When tetragonal AlNi6Pd in P4/mmm, tetragonal is calculated with PET-OMat-S (machine-learned potential), the average volume per atom is 11.6 Å^3/atom.
When InSb in Cmcm is calculated with SevenNet-0 (machine-learned potential) (remark: doubtful), the average volume per atom is 30.0 Å^3/atom. Experiment gives InSb (F-43m) a volume of 33.98 Å³/atom (diffraction).
When cubic Sc4CdZnO8 in F-43m, cubic is calculated with MACE-MPA-0 (machine-learned potential), the average volume per atom is 12.8 Å^3/atom.
We ran PET-OMat-S (machine-learned potential) on orthorhombic AgCa2Ge in Amm2, orthorhombic and found that its average volume per atom is 25.9 Å^3/atom.
We ran GFN1-xTB (tight binding) on trigonal CSi7 in P3m1, trigonal (at 3 GPa) and found that its average volume per atom is 18.7 Å^3/atom.
We ran SevenNet-l3i5+D3(BJ) (machine-learned potential) on RbNaTa2O6 in P4/mmm and found that its average volume per atom is 12.9 Å^3/atom.
When monoclinic Al3Ga3N4P2 in Cm, monoclinic is calculated with PET-MAD-S 1.6 (machine-learned potential), the average volume per atom is 13.5 Å^3/atom.
When Ga2TeSe in R3m (-2% biaxial strain in the (0001) plane) is calculated with PBE+D3(BJ), the average volume per atom is 26.5 Å^3/atom.
When orthorhombic silicon carbide in Pmm2, orthorhombic (+2.4% biaxial strain in the (010) plane) is calculated with GFN1-xTB (tight binding), the average volume per atom is 11.7 Å^3/atom. Experimentally, unstrained SiC (R3m) has a volume of 10.33 Å³/atom (diffraction).
We ran PBE on hexagonal AlGaIn2S6 in P-6m2, hexagonal and found that its average volume per atom is 21.6 Å^3/atom.
We ran PBEsol on cubic CdLi2Sb in Fm-3m, cubic and found that its average volume per atom is 18.8 Å^3/atom.
We ran PBEsol on tetragonal IrSrBaO4 in I4mm, tetragonal and found that its average volume per atom is 14.3 Å^3/atom.